Na2ZnSnSTe3 (Cm) / rMGGAC / calculated smallest direct gap: 0.966 eV
Mg3CdSe4 (R-3m), on the lattice of Mg3ZnSe4 / revPBE0+SOC / calculated smallest direct gap: 3.103 eV
CaPdO<sub>3</sub> (P6<sub>3</sub>mc, #186) / HSE06 / calculated smallest direct gap: 3.627 eV / hole mass (harmonic mean over directions): 2.013 m_e
BSi<sub>2</sub>As (I-42d, #122) / HSE06 / calculated smallest direct gap: 0.653 eV
LaGaSe<sub>2</sub> (P2<sub>1</sub>/m, #11) / HSE12 / calculated smallest direct gap: 2.358 eV
CdMgSTe (Pmm2, #25), -2.25% (100) biaxial strain / revPBE0 / calculated smallest direct gap: 2.477 eV
LaYO<sub>4</sub> (Cm, #8) / HSE06 / calculated smallest direct gap: 5.758 eV
Ga<sub>5</sub>Sb<sub>3</sub>Se<sub>3</sub> (Pmm2, #25) / r2SCAN-L / calculated smallest direct gap: 0.351 eV
BaSiP<sub>2</sub>O<sub>8</sub> (C2/m, #12) / evGW@r2SCAN / calculated smallest direct gap: 8.911 eV
strontium orthostannate (Cmce, #64), -3% biaxial strain in (100), no Poisson relaxation / mBEEF / calculated smallest direct gap: 4.236 eV; vs experimental value: unstrained Sr2SnO4 (Cmce): optical gap 4.6 eV (roughly, at an unstated temperature, by optical absorption)
ZnTiF6 (Fm-3m), +3% biaxial strain in the (001) plane, other dimensions held / HSE06 / calculated smallest direct gap: 6.695 eV
Al<sub>3</sub>NP<sub>2</sub> (P6<sub>3</sub>mc, #186), pressurized to 7.5 GPa / LDA (remark: doubtful: the gap is so narrow that the bands may be crossed or inverted) / calculated smallest direct gap: 0.111 eV